When monoclinic BiSbTe3 (P21/m, no. 11) (under biaxial strain of +0.5% in the (001) plane) is calculated with HSE03, the calculated lowest direct bandgap is 0.334 eV. When monoclinic B6N5As (Cm, no. 8) is calculated with SCAN, the calculated lowest direct bandgap is 1.480 eV. We ran HSE06@PBE on tetragonal LiNbO3 (P4mm, no. 99) and found that its calculated lowest direct bandgap is 4.609 eV. Experimentally, LiNbO3 (R3c) has a smallest direct gap of 4.12 eV (optical absorption). When trigonal SnO2 (P3121, no. 152) (+1% (10-10) biaxial strain, out-of-plane dimension fixed) is calculated with r²SCAN+D3(BJ), the calculated lowest direct bandgap is 2.363 eV. Experiment gives SnO2 (P42/mnm) a band gap of 3.7 eV (n-type). We ran GLLB-SC on monoclinic HfSi2N4 (Cc, no. 9) (at a pressure of 6 GPa) and found that its calculated lowest direct bandgap is 3.984 eV. We ran DFT-r2SCAN on rhombohedral Mn2SSe (R-3m, no. 166) (under biaxial strain of +3% in the (0001) plane) and found that its calculated lowest direct bandgap is 2.120 eV. We ran DFT-HSE06 on rhombohedral PbAl2HfO6 (R32, no. 155) and found that its calculated lowest direct bandgap is 4.452 eV. When GaScN2 (P3m1) (on the lattice of GaAlN2) is calculated with GW (G₀W₀@PBE), the calculated lowest direct bandgap is 4.392 eV. We ran GFN1-xTB (tight binding) on trigonal Ge3Si5 (P3m1, no. 156) (under biaxial strain of -1% in the (0001) plane) and found that its calculated lowest direct bandgap is 0.828 eV. When HgZn3S4 (Cm) is calculated with mBJ, the calculated lowest direct bandgap is 2.466 eV. When InF3 (P321) is calculated with DFT-PBEsol, the calculated lowest direct bandgap is 3.987 eV. As measured, InF3 (R-3c) has a band gap of 8.2 eV. When monoclinic GaAlO3 (Cm, no. 8) (ε_[010] = +2%, uniaxial) is calculated with DFT (LDA), the calculated lowest direct bandgap is 2.818 eV. When GaAlO3 (alloy, R-3c) is measured, the band gap is 6.45 eV (film, XPS energy-loss onset). When cubic perovskite CsPbBr3 (at a pressure of 4.5 GPa) is calculated with DFT-PBE, the calculated lowest direct bandgap is 0.774 eV. When rhombohedral SnGeSi6 (R3m, no. 160) (+3.6% (0001) biaxial strain, out-of-plane dimension fixed) is calculated with DFT-PBE (remark: doubtful: the gap is so narrow that the bands may be crossed or inverted), the calculated lowest direct bandgap is 0.271 eV. We ran WC on hexagonal RbF (P63/mmc, no. 194) and found that its calculated lowest direct bandgap is 5.163 eV. In experiments on RbF (NaCl structure, Fm-3m), the band gap is 10.3 eV. We ran GFN1-xTB (tight binding) on a two-dimensional crystal of Mo2SSe3 (uniaxially strained by +1.5% along a shortest lattice vector) and found that its calculated lowest direct bandgap is 1.275 eV. We ran DFT-r2SCAN on tetragonal ZrO2 and found that its calculated lowest direct bandgap is 4.725 eV. In experiments on ZrO2 (tetragonal, P42/nmc), the smallest direct gap is 5.87 eV (film, nanostructure, 5 nm layers in Al2O3 nanolaminate, Al2O3 absorption subtracted, optical transmission and reflection). When rhombohedral KLiBrI (R3m, no. 160) (at a pressure of 1.5 GPa) is calculated with GLLB-SC, the calculated lowest direct bandgap is 6.683 eV. When trigonal GeInSb3S7 (P3m1, no. 156) is calculated with B3LYP, the calculated lowest direct bandgap is 1.470 eV. When orthorhombic Ga2AlAs3 (Imm2, no. 44) (under biaxial strain of +2% in the (001) plane) is calculated with HSE06@PBE, the calculated lowest direct bandgap is 1.392 eV. We ran HSEsol on tetragonal Pb2SnTiO6 (P4/mmm, no. 123) and found that its calculated lowest direct bandgap is 2.978 eV. We ran GW (G₀W₀@PBE) on Al2AsSb (P3m1) (-1% biaxial strain in the (0001) plane) and found that its calculated lowest direct bandgap is 0.936 eV. We ran HSE06@PBE on wurtzite MgTe (P63mc) and found that its calculated lowest direct bandgap is 3.135 eV. As measured, MgTe (P63mc) has a band gap of 3.49 eV (β, wurtzite, direct). When monoclinic Ge2HfN4 (Cc, no. 9) is calculated with B3LYP, the calculated lowest direct bandgap is 3.132 eV.